optB86b-vdW+U run on CdSnS2 (#160) (remark: doubtful) finished: mean electron effective mass = 0.62 electron masses
PBE+D3(BJ) run on In3GaSe3S (P3m1) finished: mean electron effective mass = 0.09 electron masses
LDA run on SnGeSe2 (#26), +1.5% biaxial strain in the (001) plane finished: mean electron effective mass = 0.25 electron masses
r2SCAN run on MgZnO2 (#160), +2.4% biaxial strain in the (0001) plane finished: mean electron effective mass = 0.27 electron masses
RPBE run on Sc2O3 (#167) finished: mean electron effective mass = 1.77 electron masses
LDA run on tetragonal TlInTe2 (#140), +4.5% shear strain between [100] and [001] finished: mean electron effective mass = 0.17 electron masses
PBEsol run on α-Ga2O3, +1% uniaxial strain along [0001] finished: mean electron effective mass = 0.23 electron masses [measured: Ga2O3 (alpha (corundum, rhombohedral), R-3c): electron mass = 0.316 m_e (film, along c, infrared ellipsometry)]
PBEsol run on Hf3Zr2O10 (#166) finished: mean electron effective mass = 0.91 electron masses
PBEsol run on RbMg2AsSe (#119) finished: mean electron effective mass = 0.14 electron masses
r²SCAN+rVV10 run on MgZn5Se3Te3 (#156) finished: mean electron effective mass = 0.14 electron masses
GLLB-SC run on Hf3Si3N8 (#44), at 16 GPa finished: mean electron effective mass = 0.55 electron masses
LDA run on m-ZrO2, +2.25% biaxial strain in the (001) plane finished: mean electron effective mass = 1.50 electron masses
r2SCAN run on Ba2PbZrO6 (P4/mmm) finished: mean electron effective mass = 0.30 electron masses
PBE+D3(BJ) run on Sn2SSe3 (#156), -1.5% biaxial strain in the (0001) plane finished: mean electron effective mass = 0.30 electron masses
PBE+D3(BJ) run on MoSeTe (#186) finished: mean electron effective mass = 0.49 electron masses
PBE run on Sr2BiTaO6 (#87) finished: mean electron effective mass = 0.59 electron masses